When a nanosheet of TaMoS4 in Pc (1L nanosheet) is calculated with HSE06+D3(BJ), the electronic density of states near the Fermi level (within about 0.2 eV) is 0.339 states/eV per atom.

We ran GGA-PBEsol on Nb5W3 in P4/mmm and found that its electronic density of states near the Fermi level (within about 0.2 eV) is 0.801 states/eV per atom, its Hill-averaged shear modulus GH is 65.09 GPa, its Young's modulus (Voigt–Reuss–Hill average) is 178.3 GPa, its c11 is 368.2 GPa, its c12 is 158.5 GPa and its c13 is 162.4 GPa.

When a slab cut parallel to the (100) plane of IrPTe (around 10 Å in thickness, indices relative to the ordered structure's axes, outermost Te exchanged for Se) is calculated with r²SCAN, the electronic density of states near the Fermi level (within about 0.2 eV) is 0.366 states/eV per atom.

We ran GGA-PBEsol on a slab cut parallel to the (100) plane of MgAg2Cu (thickness ≈ 10 Å, indexed as {110} in the underlying tetragonal cell) and found that its electronic density of states near the Fermi level (within about 0.2 eV) is 0.355 states/eV per atom.

We ran HSE12s on RbMnP in P4/nmm and found that its electronic density of states near the Fermi level (within about 0.2 eV) is 0.274 states/eV per atom, its spin polarization near the Fermi level is -24.22 % and its largest on-site spin moment is 4.162 μB. Experiment gives it an ordered moment of 3.87 μB (powder, for Mn, 12.5 K, neutron diffraction).

We ran HISS on HfTa4Nb5 in P4/mmm and found that its electronic density of states near the Fermi level (within about 0.2 eV) is 1.156 states/eV per atom.

When the (100) face of AgInBi in Immm (6.2 Å slab) is calculated with r²SCAN (remark: doubtful), the electronic density of states near the Fermi level (within about 0.2 eV) is 0.331 states/eV per atom.

We ran HSE on the (110) face of Ta2VMo3 in P4/mmm (8.9 Å slab) and found that its electronic density of states near the Fermi level (within about 0.2 eV) is 0.684 states/eV per atom.